Computed values

Task: estimate the r2SCAN meta-GGA result for TiNi4In3 (space group I4/mmm, No. 139) (with the lattice vectors of TiRh4In3).
Answer: density of electronic states g(E) within roughly 0.2 eV on either side of the Fermi level 0.552 states/eV per atom

Q: What does HSE06 hybrid DFT give for L12 titanium trialuminide (+0.75% biaxial strain parallel to (001))?
A: The density of electronic states g(E) within roughly 0.2 eV on either side of the Fermi level is 0.456 states/eV per atom and the ⟨v_F⟩ is 6.427 10⁵ m/s.

Q: What does r2SCAN meta-GGA give for SnGePb4 (space group Cm, No. 8) (at a pressure of 4 GPa)?
A: The density of electronic states g(E) within roughly 0.2 eV on either side of the Fermi level is 0.160 states/eV per atom.

Task: estimate the r2SCAN meta-GGA result for Pt4Si5 (space group I4/mmm, No. 139).
Answer: density of electronic states g(E) within roughly 0.2 eV on either side of the Fermi level 0.478 states/eV per atom

Task: estimate the vdW-DF-cx result for RhPdAs (space group P4/nmm, No. 129) (+1.6% [100] uniaxial strain, lateral dimensions fixed).
Answer: density of electronic states g(E) within roughly 0.2 eV on either side of the Fermi level 0.150 states/eV per atom

Task: estimate the r2SCAN meta-GGA result for Ir7In (space group Fm-3m, No. 225) (remark: doubtful).
Answer: density of electronic states g(E) within roughly 0.2 eV on either side of the Fermi level 0.695 states/eV per atom

Q: What does LDA (VWN) give for AuAg (space group Pm-3m, No. 221)?
A: The density of electronic states g(E) within roughly 0.2 eV on either side of the Fermi level is 0.295 states/eV per atom.

Task: estimate the r2SCAN meta-GGA result for Ta6SiC2 (space group P-6).
Answer: density of electronic states g(E) within roughly 0.2 eV on either side of the Fermi level 0.628 states/eV per atom

Q: What does r2SCAN meta-GGA give for Cu3AsS4 (space group P-43m) (-1.6% biaxial strain in the (001) plane)?
A: The density of electronic states g(E) within roughly 0.2 eV on either side of the Fermi level is 0.254 states/eV per atom, the strain energy is 3.126 meV atom⁻¹ and the mean in-plane stress (negative in compression) is -1.495 GPa.

Q: What does PBEsol+SOC give for CoNi (space group R-3m, No. 166)?
A: The density of electronic states g(E) within roughly 0.2 eV on either side of the Fermi level is 1.119 states/eV per atom, the largest atomic spin magnetic moment is 1.625 μ_B and the maximum on-site orbital magnetic moment (absolute value) is 0.068 μ_B.
In experiments on CoNi (alloy, Fm-3m), the ordered moment is 1.8 μB (for Co, neutron diffuse scattering).

Q: What does DFT (PBEsol) give for Mg2Ni2Si3 (space group C2/m, No. 12) (at a pressure of 2 GPa)?
A: The density of electronic states g(E) within roughly 0.2 eV on either side of the Fermi level is 0.293 states/eV per atom.

Task: estimate the BLYP result for Mn2NiZn3 (space group P4/mmm).
Answer: density of electronic states g(E) within roughly 0.2 eV on either side of the Fermi level 0.636 states/eV per atom, spin polarization near E_F -43.32 % and largest atomic spin magnetic moment 2.814 μ_B

Task: estimate the DFT-LDA result for Mo3CAs (space group Cmcm, No. 63) (+0.5% biaxial strain parallel to (001)).
Answer: density of electronic states g(E) within roughly 0.2 eV on either side of the Fermi level 0.751 states/eV per atom

Task: estimate the BEEF-vdW result for ZrTiNi2Ge4 (space group P4mm, No. 99).
Answer: density of electronic states g(E) within roughly 0.2 eV on either side of the Fermi level 0.723 states/eV per atom

Task: estimate the r2SCAN meta-GGA result for Zr4NbC4 (space group I4/m).
Answer: density of electronic states g(E) within roughly 0.2 eV on either side of the Fermi level 0.466 states/eV per atom, Hill shear modulus 126.5 GPa, Hill-averaged Young's modulus 312.6 GPa, C11 385.4 GPa, C12 78.74 GPa and C13 121.4 GPa

Task: estimate the DFT (PBEsol) result for Pt3Si (space group Pm-3m, No. 221).
Answer: density of electronic states g(E) within roughly 0.2 eV on either side of the Fermi level 0.366 states/eV per atom, ⟨v_F⟩ 3.313 10⁵ m/s, Hill shear modulus 69.97 GPa, Hill-averaged Young's modulus 192.7 GPa, C11 340.3 GPa and C12 222.5 GPa